crystal & space group & system & functional & remark & result & experimental value \\
\hline
rhombohedral Mg$_{3}$N$_{2}$ (11$\bar{2}$0) surface & R3m & - & r2SCAN meta-GGA & - & surface energy 1.46 J/m² & - \\
rhombohedral C$_{2}$N$_{2}$NbTi$_{3}$ & R$\bar{3}$m & spin-orbit: if heavy & anisotropic Eliashberg theory in r²SCAN & - & superconducting temperature by anisotropic Eliashberg theory in r2SCAN, with any correction for spin-orbit coupling 9.1 K & - \\
tetragonal AgZn$_{3}$ & P$\bar{4}$m2 & - & G₀W₀@r²SCAN & - & lifetime of electrons at 2 eV by G0W0 19.3 fs; inelastic mean free path of electrons at 2 eV by G0W0 15.9 nm; inelastic mean free path of electrons at 5 eV by G0W0 5.0 nm; lifetime of holes at 2 eV by G0W0 15.7 fs; inelastic mean free path of holes at 2 eV by G0W0 12.0 nm & - \\
zinc-blende BSb & - & - & HSEsol, of the electrons alone, at long wavelengths & - & birefringence 0.000; refractive index 3.178 & - \\
orthorhombic B$_{2}$C$_{2}$Mg & Cmce & - & r2SCAN meta-GGA & - & shear modulus 112 GPa; Young's modulus 274 GPa & - \\
cubic CCuF$_{6}$OP (2 0 1) surface & P2$_{1}$3 & - & r²SCAN+U+rVV10 & perhaps lowered by a distortion & surface energy 0.13 J/m² & - \\
tetragonal C$_{5}$GeSi$_{4}$ & I$\bar{4}$ & temperature: 300 & r2SCAN meta-GGA & - & lattice thermal conductivity along c at 300 K by the Boltzmann equation in r2SCAN 155.55 W/(m K); rise in the lattice thermal conductivity in r2SCAN at 300 K with one isotope of each element 20.4 % & - \\
orthorhombic NW$_{8}$ & Fmm2 & - & r2SCAN meta-GGA & - & volume 14.7 Å³ per atom & - \\
trigonal HgLa$_{2}$O$_{4}$ & P$\bar{3}$m1 & - & r2SCAN meta-GGA & - & electronic permittivity by r2SCAN 4.10 & - \\
monoclinic In$_{2}$MgSe$_{2}$Te$_{2}$ & C2 & - & Meep, on r²SCAN+rVV10 with the gap of HSE06 & - & wire-grid extinction ratio at 248 nm 48.2 dB; wire-grid transmittance at 248 nm 39 % & - \\
CaNbO2F & Ama2 & - & r2SCAN meta-GGA & - & energy of formation -3.23 eV per atom & - \\
cubic As$_{3}$B$_{4}$Si (1 1 1) surface & P$\bar{4}$3m & - & r2SCAN meta-GGA & - & surface energy 1.62 J/m² & - \\
Cu2CdP8 & P1 & - & strained cells' levels (r²SCAN, without spin-orbit coupling) & - & holes' deformation potential 1.1 eV & - \\
ZrCr2 & I41/amd & (001) surface & r2SCAN meta-GGA & - & work function 3.63 eV & - \\
alpha-B$_{2}$O$_{3}$ & P3$_{1}$21 & - & DD-RSH-CAM & - & computed band gap 11.35 eV & band gap 9.0 eV (α, hexagonal) \\
InGeAsS & R3m & - & r²SCAN+rVV10 & - & computed band gap 0.91 eV & - \\
Cd2SbAs & P21/c & - & r²SCAN+rVV10 & - & shear modulus 23 GPa; Young's modulus 61 GPa & - \\
monoclinic As$_{3}$PSn$_{2}$Zn$_{2}$ & C2 & - & r²SCAN's bands fitted to HSE06's (with spin-orbit coupling) & - & band gap of the bands used, in HSE06 with spin-orbit coupling 0.95 eV & - \\
hexagonal C$_{2}$MgSi$_{2}$ & P$\bar{6}$m2 & - & r2SCAN meta-GGA & - & volume 11.4 Å³ per atom & - \\
rhombohedral HgIn$_{2}$Se$_{2}$ & R$\bar{3}$m & - & r²SCAN+rVV10 & - & net moment 0.00 μB per atom & - \\
Gd5Zn2As3O5 & P3m1 & - & LAK & the magnetic order is undecided & net moment 0.47 μB per atom & - \\
monoclinic As$_{2}$Te$_{3}$ & P2$_{1}$/c & - & r²SCAN+rVV10 & - & energy of formation 0.03 eV per atom & As2Te3 (monoclinic, C2/m): formation enthalpy -37.7 kJ/mol (298.15 K) \\
TlBi2Sn2PTe4 & Cm & temperature: 300 & PET-OMat, anharmonic (SCPH), on a structure that the potential relaxed and DFT didn't & - & lowest static frequency in the superlattice at 300 K by SCPH in a learned potential 12 cm⁻¹; static frequency of the softest mode that doubles the cell at 300 K by SCPH in a learned potential 12 cm⁻¹; static frequency of the lowest optical mode at Γ, if it's polar, at 300 K by SCPH in a learned potential 17 cm⁻¹; anharmonicity σ, with zero-point motion, at 300 K by SCPH in a learned potential 0.38; vibrational free energy at 300 K by SCPH in a learned potential -85.6 meV per atom; temperature from which it is stable by SCPH in a learned potential 100 K & - \\
Al$_{2}$MnO$_{4}$ spinel & Fd$\bar{3}$m & temperature: 300 & Boltzmann equation in r²SCAN+U & - & mean width of the phonons, as a share of their frequency, at 300 K by the Boltzmann equation in r2SCAN+U 1.09 %; share of the lattice thermal conductivity that is tunnelling between modes at 300 K by the Boltzmann equation in r2SCAN+U 3.63 % & - \\
AlN & F-43m & temperature: 300 & HSE06 hybrid DFT & - & lattice thermal conductivity in its best direction at 300 K by the Boltzmann equation in HSE06 313.47 W/(m K); mean lattice thermal conductivity with one isotope of each element at 300 K by the Boltzmann equation in HSE06 313.79 W/(m K); share of the heat-carrying phonons' scattering that is by four-phonon collisions at 300 K by the Boltzmann equation in HSE06 2.0 %; free path beyond which half of the heat is carried at 300 K by the Boltzmann equation in HSE06 168.2 nm; lattice thermal conductivity along a at 300 K by the Boltzmann equation in HSE06 313.47 W/(m K); lattice thermal conductivity along b at 300 K by the Boltzmann equation in HSE06 313.47 W/(m K) & AlN (P63mc): thermal conductivity 180 W/(m K) (substrate ceramic) \\
hexagonal FLiMgO$_{4}$Ta$_{2}$ & P$\bar{6}$c2 & - & HSE06 hybrid DFT & - & computed band gap 2.69 eV & - \\
monoclinic In$_{8}$S$_{3}$Te$_{12}$ & C2/c & - & r²SCAN+rVV10 & - & net moment 0.00 μB per atom & - \\
monoclinic F$_{3}$P & Cm & - & HSE06+D3 & - & net moment 0.00 μB per atom & - \\
Ca2YC6 & C2/m & - & r²SCAN, from the optical spectrum & - & plasma energy of the free electrons 2.89 eV & - \\
rhombohedral CaIr$_{3}$PtY & R3m & spin-orbit: if heavy & Eliashberg theory (on r²SCAN's linear response, with PBEsol's spin-orbit correction) & - & superconducting temperature by isotropic Eliashberg theory in r2SCAN, with any correction for spin-orbit coupling 1.1 K; superconducting temperature by anisotropic Eliashberg theory in r2SCAN, with any correction for spin-orbit coupling 1.4 K; electron-phonon coupling λ 0.52; logarithmic mean energy of the phonons that couple 11.9 meV; Sommerfeld coefficient γ in r2SCAN, with any correction for spin-orbit coupling 14.08 mJ/(mol K²); London penetration depth without defects in r2SCAN, with any correction for spin-orbit coupling 94 nm & - \\
wurtzite-derived N$_{3}$PZn$_{2}$ & - & - & DD-RSH-CAM with spin-orbit coupling & - & computed band gap 4.86 eV & band gap 4.2 eV (powder, N K-edge X-ray emission and absorption spectroscopy) \\
tetragonal Hg$_{2}$Se$_{4}$Si & I4$_{1}$/a & - & HSE06 hybrid DFT & - & computed least direct gap 2.61 eV & - \\